Simulation summary

[DFT (PBEsol)] tetragonal CuNaSe [P4/nmm]: a-axis lattice constant = 4.022 Å, unit-cell edge length c = 6.807 Å, volumetric mass density = 4.991 g/cm3, average nearest-neighbour interatomic distance = 2.658 Å, shortest interatomic contact = 2.510 Å [lab value: a = 4.1, c = 6.82 Å (diffraction)]
[DFT (PBEsol)] orthorhombic ordered Hf0.5Zr0.5O2 [Cmmm], In_Zr defect, on 1 of 4 sublattice sites: a-axis lattice constant = 6.867 Å, lattice parameter b = 6.867 Å, unit-cell edge length c = 3.224 Å, average nearest-neighbor distance at the 6-coordinate dopant site = 2.161 Å, relative change in volume per atom = 1.067 %
[DFT (PBE)] orthorhombic WHfO4 [Cmmm]: a-axis lattice constant = 6.827 Å, lattice parameter b = 7.001 Å, unit-cell edge length c = 3.067 Å, volumetric mass density = 9.659 g/cm3, average nearest-neighbour interatomic distance = 2.042 Å, shortest interatomic contact = 2.014 Å
[DFT (r2SCAN)] tetragonal ZnCd2SSe2 [I-4m2]: a-axis lattice constant = 4.149 Å, unit-cell edge length c = 17.82 Å
[DFT (PBEsol)] orthorhombic TiZrHf2N4 [Pmmm]: a-axis lattice constant = 3.142 Å, lattice parameter b = 4.455 Å, unit-cell edge length c = 6.284 Å
[DFT (PBE)] trigonal ZnCd2Te3 [P3m1]: a-axis lattice constant = 4.576 Å, unit-cell edge length c = 11.26 Å, volumetric mass density = 5.472 g/cm3, average nearest-neighbour interatomic distance = 2.772 Å, shortest interatomic contact = 2.679 Å
[DFT (PBE)] rhombohedral YLa5O9 [R3], P_O defect (site 2 of 5), on 1 of 18 sublattice sites: a-axis lattice constant = 6.885 Å, unit-cell edge length c = 18.50 Å, average nearest-neighbor distance at the 4-coordinate dopant site = 2.742 Å, relative change in volume per atom = 4.587 %
[DFT (PBE)] monoclinic Cu2Ni [C2/m]: a-axis lattice constant = 11.04 Å, lattice parameter b = 2.534 Å, unit-cell edge length c = 5.088 Å, volumetric mass density = 8.914 g/cm3, average nearest-neighbour interatomic distance = 2.514 Å, β (conventional cell) = 103.5 °
[DFT (PBE)] monoclinic ordered Ga0.75Al0.25N [Pm]: a-axis lattice constant = 5.194 Å, lattice parameter b = 3.195 Å, unit-cell edge length c = 5.532 Å, volumetric mass density = 5.285 g/cm3, average nearest-neighbour interatomic distance = 1.935 Å, β (conventional cell) = 90.04 °
[DFT (PBEsol)] cubic diamond (C): a-axis lattice constant = 3.554 Å, volumetric mass density = 3.555 g/cm3, average nearest-neighbour interatomic distance = 1.539 Å, mean interatomic distance between carbon and its 4 nearest neighbouring atoms = 1.539 Å [lab value: a = 3.567 Å (diamond, 298 K, natural specimen, X-ray diffraction), density 3.52 g/cm³ (diamond, CVD)]
[rev-vdW-DF2] 2H-WTe2 [P63/mmc]: a-axis lattice constant = 3.549 Å, unit-cell edge length c = 14.12 Å, volumetric mass density = 9.464 g/cm3, average nearest-neighbour interatomic distance = 2.743 Å, mean interlayer distance = 7.060 Å [lab value: WTe2 (Pmn21): density 9.43 g/cm³]
[DFT (LDA)] monoclinic Zn4CdS3Se2 [Cm]: a-axis lattice constant = 6.725 Å, lattice parameter b = 3.884 Å, unit-cell edge length c = 16.16 Å
[DFT (r2SCAN)] monoclinic Ga2AlAs3 [Cm]: a-axis lattice constant = 6.922 Å, lattice parameter b = 11.99 Å, unit-cell edge length c = 6.590 Å
[DFT (r2SCAN)] monoclinic ordered Si0.875Ge0.125 [Cm]: a-axis lattice constant = 14.36 Å, lattice parameter b = 3.851 Å, unit-cell edge length c = 6.662 Å
[DFT (PBEsol)] cubic MgMn3C [Pm-3m]: a-axis lattice constant = 3.843 Å, volumetric mass density = 5.885 g/cm3, average nearest-neighbour interatomic distance = 2.081 Å, mean interatomic distance between magnesium and its 12 nearest neighbouring atoms = 2.717 Å
[DFT (PBE)] YScAlN3 [P3m1], O substituting for N (next to 3 Sc and 3 Y), 1 in 12: a-axis lattice constant = 3.195 Å, unit-cell edge length c = 7.791 Å, average nearest-neighbor distance at the 6-coordinate dopant site = 2.336 Å, relative change in volume per atom = -0.686 %
[DFT (PBEsol)] monoclinic Zn2HgSeTe2 [Cm], Ag_Hg defect, +4.5% biaxial strain in the (10-10) plane (indexed on the ordered cell), 1 in 4: a-axis lattice constant = 7.073 Å, lattice parameter b = 4.501 Å, unit-cell edge length c = 10.98 Å, average nearest-neighbor distance at the 4-coordinate dopant site = 2.667 Å, relative change in volume per atom = -1.566 %
[DFT (PBE)] monoclinic InSbTe3 [Cc]: a-axis lattice constant = 11.97 Å, lattice parameter b = 8.166 Å, unit-cell edge length c = 8.135 Å, volumetric mass density = 5.344 g/cm3, average nearest-neighbour interatomic distance = 2.839 Å, β (conventional cell) = 104.5 °
[DFT (PBE)] tetragonal IrCaSi3 [I4mm], Ga_Si defect (5-fold site), on 1 of 15 sublattice sites: a-axis lattice constant = 4.233 Å, unit-cell edge length c = 9.923 Å, average nearest-neighbor distance at the 5-coordinate dopant site = 2.656 Å, relative change in volume per atom = 1.020 %
[DFT (r2SCAN)] CsCl-type ZnAu, In_Au defect, 25% In substitution: a-axis lattice constant = 3.206 Å, average nearest-neighbor distance at the 8-coordinate dopant site = 2.811 Å, relative change in volume per atom = 5.252 %
[DFT (PBEsol)] trigonal Al2GaPAs2 [P3m1], Si_As defect (next to 4 Al), on 1 of 8 sublattice sites: a-axis lattice constant = 3.947 Å, unit-cell edge length c = 9.789 Å, average nearest-neighbor distance at the 4-coordinate dopant site = 2.429 Å, relative change in volume per atom = 0.107 %
[DFT (PBEsol)] trigonal Ge2SiC [P3m1], As_Ge defect (3-fold site), on 1 of 18 sublattice sites: a-axis lattice constant = 3.555 Å, unit-cell edge length c = 5.962 Å, average nearest-neighbor distance at the 3-coordinate dopant site = 2.363 Å, relative change in volume per atom = 0.897 %
[DFT (PBEsol)] W3MoO12 [P4mm]: a-axis lattice constant = 5.320 Å, unit-cell edge length c = 7.877 Å
[DFT (PBE)] HfSnO4 [Cmmm], F substituting for O (next to 2 Hf and 1 Sn), 1 in 16: a-axis lattice constant = 6.985 Å, lattice parameter b = 6.897 Å, unit-cell edge length c = 3.252 Å, average nearest-neighbor distance at the 3-coordinate dopant site = 2.271 Å, relative change in volume per atom = 2.964 %